DFT results

ZrCoNiSi2 (I-4m2), uniaxial strain ∥ [001]: +2%
functional: HISS
computed band gap: 0.0 eV

Pb2TiNbO6 (P4/mmm), biaxially strained by +1% in the (001) plane
functional: AM05
DOS within ~0.2 eV of E_F: 0.253 states/eV per atom

Ruddlesden–Popper Sr3Ti2O7 (I4/mmm)
functional: DFT-HSE06
V/N: 13 Å^3/atom
experimental value: volume = 12.92 Å³/atom (diffraction)

C11b MoGe2
functional: HSEsol
DOS within ~0.2 eV of E_F: 0.069 states/eV per atom

TaTiB4 (Pmmm), 1:1 superlattice
functional: DFT-r2SCAN
V/N: 9 Å^3/atom

HfTi2AlC4 (Pmmm)
functional: DFT-PBEsol
V/N: 10 Å^3/atom

BaAu2B2 (I4/mmm), same cell size and shape as BaRh2B2
functional: DFT-r2SCAN
c-axis resistivity–mean free path product: 27.55 10⁻¹⁶ Ω m²

InSeO3F (P21/m)
functional: SevenNet-l3i5 (machine-learned potential)
minimum optical phonon frequency ω_min at the Γ point (imaginary modes negative): 55.81 1/cm

Rh2Ni2Mg3In (Fmmm)
functional: DFT-r2SCAN
computed band gap: 0.0 eV

Ga2BiSbO8 (Immm)
functional: DFT-r2SCAN
formation energy from the elements: -1.6 eV per atom

low-pressure Mg3BN3, uniaxial strain ∥ [1-100]: +3%
functional: SCAN0
computed lowest direct bandgap: 3.158 eV

TiTaCu2 (Fm-3m)
functional: PET-OMAD-S (machine-learned potential)
remark: without LO-TO splitting
top zone-centre optical mode: 235 1/cm

cubic diamond (C)
functional: MS0
V/N: 6 Å^3/atom
experimental value: volume = 5.67 Å³/atom (diffraction)

3R-WS2 (R3m), uniaxial strain ∥ [1-100]: +1.2%
functional: GFN1-xTB (tight binding)
remark: doubtful: it relaxed to a cell whose proportions differ from the given one's by over 8%
computed band gap: 1.7 eV
experimental value: unstrained WS2 (3R, R3m): optical gap = 2.07 eV

CrCo2Al (Fm-3m), +1% biaxial strain in the (001) plane
functional: PET-OMat-S (machine-learned potential)
V/N: 12 Å^3/atom

CsRhSe2 (P-3m1)
functional: DFT-PBEsol
V/N: 25 Å^3/atom

WPt2Cu (P4/mmm), biaxially strained by -0.75% in the (100) plane
functional: DFT-PBEsol
minimum optical phonon frequency ω_min at the Γ point (imaginary modes negative): 103.3 1/cm

BaSrTa2O6 (P4/mmm)
functional: MACE-MPA-0 (machine-learned potential)
remark: without LO-TO splitting
top zone-centre optical mode: 568 1/cm

ScSbO4 (C2/m)
functional: DFT-r2SCAN
minimum optical phonon frequency ω_min at the Γ point (imaginary modes negative): 104.3 1/cm
⟨ε_∞⟩: 3.654
orientationally averaged refractive index in the long-wavelength limit: 1.911

ScAlGe (P21/m)
functional: DFT-r2SCAN
V/N: 18 Å^3/atom

Hf3Pb (Cmcm)
functional: DFT (LDA)
DOS within ~0.2 eV of E_F: 0.789 states/eV per atom

Cd3PBrI2 (Pm)
functional: DFT-r2SCAN
cell length a: 7.223 angstrom
b: 4.436 angstrom
unit cell dimension c: 7.762 angstrom
volumetric mass density: 4.688 g/cc
avg. NN distance r_NN: 2.638 angstrom
∠(a, c) of the conventional cell: 91.28 degrees

InPO2 (R-3m)
functional: DFT (LDA)
V/N: 14 Å^3/atom

Au2PdCuIn2 (P-4m2)
functional: DFT-HSE06
V/N: 20 Å^3/atom

MoRuIrO6 (P3m1), biaxially strained by -1% in the (0001) plane
functional: DFT-PBEsol
minimum optical phonon frequency ω_min at the Γ point (imaginary modes negative): 150.2 1/cm

CrB-type YSi, uniaxial strain ∥ [010]: -3%
functional: DFT-HSE06
V/N: 21 Å^3/atom

Cu2WBr6 (R-3)
functional: r2SCAN+rVV10
K_0: 24 GPa

Ca3BSbO3 (P63/mmc)
functional: SCAN+rVV10
average electron effective mass: 0.69 m₀

SnSi3GeO9 (C2)
functional: DFT-HSE06
formation energy from the elements: -2.3 eV per atom

CdZn4Se2Te3 (R3m), +2% uniaxial strain along [1-100]
functional: DFT-HSE06
computed lowest direct bandgap: 1.060 eV
total energy per atom referenced to zero strain: 2.070 meV per atom
uniaxial stress (+ tensile, − compressive): 1.198 GPa

NbTa4 (I4/mmm)
functional: DFT-r2SCAN
V/N: 18 Å^3/atom

RbKPdBr4 (Pmmm)
functional: DFT-HSE06
computed band gap: 2.6 eV